Computed values

- ZnTa2O6 in P42/mnm, -2.4% uniaxial strain along [110], other dimensions held: PBE0@PBE calculated direct band gap 5.394 eV [experiment: unstrained ZnTa2O6 (Pbcn): band gap = 4.36 eV]
- PbBi2Te4, ultrathin sheet: LDA (VWN)+SOC calculated direct band gap 0.580 eV
- AgScSTe in P1, #1: PET-OMat-S (machine-learned potential) B0 39 GPa
- Hf3GeO8 in P4/mmm: DFT-PBE average volume per atom 10.7 Å^3/atom
- Sn4Se5Te3 in Cm, on the lattice of W4Se5Te3: optB88-vdW mean density of states in a window of roughly ±0.4 eV centred on EF 0.562 states/eV per atom
- potassium metaarsenite (KAsO2) in R-3m, #166: DFT-PBEsol calculated direct band gap 1.607 eV
- Ni6SbSe2 in I4mm, on the lattice of Ni6SbTe2: DFT (LDA) calculated Eg 0.00 eV
- Au2MnSnS4 in I-42m, #121: DFT-PBE magnetic moment per atom 0.58 μB/atom
- palladium (Pd), 6 GPa: DFT-r2SCAN average volume per atom 14.5 Å^3/atom [experiment: Pd (Fm-3m) at ambient pressure: volume = 14.71 Å³/atom (diffraction)]
- W2MoReS8 in P3m1, #156, under biaxial strain of -2.4% in the (0001) plane: DFT (LDA) mean density of states in a window of roughly ±0.4 eV centred on EF 0.207 states/eV per atom
- Bi2Sb4Te9, ultrathin sheet, +2% equibiaxial in-plane strain: DFT-PBE mean NN distance 3.072 Å, separation of the outermost nuclei along the surface normal 7.382 Å, distance from bismuth to the closest atom in its first coordination shell 3.108 Å, maximum first-shell bond length around bismuth 3.275 Å
- berlinite (aluminium orthophosphate): DFT-PBE electron band mass 0.51 m0
- Sr3FeCoO6 in R-3c, #167: DFT-r2SCAN max. atomic spin moment ms 4.030 μB
- Sn3Se5S, ultrathin sheet, -1% equibiaxial in-plane strain: DFT (LDA) electron band mass 0.32 m0
- FeCo2 in C2/m, +3% biaxial strain in the (001) plane: PW91 mean density of states in a window of roughly ±0.2 eV centred on EF 1.031 states/eV per atom, DOS spin polarization near EF -71.03 %, max. atomic spin moment ms 2.583 μB
- CuZnS2 in P-4m2, #115: DFT-PBE average volume per atom 19.0 Å^3/atom
- Sc3Ga2N5 in I4/mmm, on the lattice of Sc3In2N5: HSE06+D3(BJ)-ATM calculated Eg 1.51 eV
- diniobium pentoxide (Nb2O5) in Pbam, #55: DFT-PBE heat of formation -2.66 eV atom⁻¹ [experiment: Nb2O5 (phase not stated): formation enthalpy = -1905 kJ/mol (298 K)]
- wurtzite zinc monosulfide in P63mc, #186: rev-vdW-DF2 average volume per atom 20.1 Å^3/atom [experiment: volume = 19.81 Å³/atom (diffraction)]
- RuNi3Ge2Si2 in Pm, #6: PET-OMat-S (machine-learned potential) average volume per atom 13.3 Å^3/atom
- LaIrSi3 in I4mm, #107, under biaxial strain of -1.5% in the (110) plane: vdW-DF-cx average volume per atom 17.8 Å^3/atom [experiment: unstrained LaIrSi3 (I4mm): volume = 18.04 Å³/atom (diffraction)]
- HfMoCN in P3m1, #156, under biaxial strain of +1.5% in the (0001) plane: DFT-PBE mean density of states in a window of roughly ±0.2 eV centred on EF 0.417 states/eV per atom, Fermi velocity averaged over the Fermi surface 3.845 10⁵ m/s
- LaCrTeO6 in P312, #149: DFT-r2SCAN max. atomic spin moment ms 2.828 μB, relative energy E_rel (reference: P-31c ordering) -0.288 meV/atom
- 3R-MoSSe in R3m: vdW-DF-cx calculated Eg 0.64 eV [experiment: MoSSe (P3m1): band gap = 1.96 eV (film, 1 layer, 13 K, scanning tunnelling spectroscopy)]
- Cd3SeTe2 in C222, #21, -4.5% (100) biaxial strain, out-of-plane dimension fixed: DFT-PBE strain-induced change in total energy 43.65 meV/atom, mean in-plane stress (negative in compression) -5.599 GPa
- VNiCu in Imm2, -3% uniaxial strain along [001]: PET-OMat-S (machine-learned potential) average volume per atom 11.6 Å^3/atom
- ordered Mg0.5Cd0.5Se0.5Te0.5 in Pmm2, #25: DFT-r2SCAN reciprocal of the direction-averaged inverse hole effective mass 0.362 m0
- NbPtS4 in P2/m, at 6 GPa: DFT-PBEsol a 5.125 Å, lattice parameter b 3.429 Å, cell length c 5.778 Å, mass density 6.809 g/cm³, mean NN distance 2.402 Å, Nb-site bond length averaged over the 6 nearest neighbours 2.444 Å
- Ca3WO6 in R-3: WC electron band mass 1.52 m0
- ZnCo2Ge in Fm-3m, on the lattice of FeCo2Ge: DFT-PBEsol (remark: doubtful) mean density of states in a window of roughly ±0.2 eV centred on EF 0.644 states/eV per atom, DOS spin polarization near EF 19.51 %
- Mn3NCl3 in Pm-3m: PW91+U max. atomic spin moment ms 4.635 μB
- copper monoxide (CuO) in P42/mmc, #131, +4.5% (100) biaxial strain, out-of-plane dimension fixed: PBE+D2 mean density of states in a window of roughly ±0.2 eV centred on EF 0.577 states/eV per atom, Fermi velocity averaged over the Fermi surface 2.860 10⁵ m/s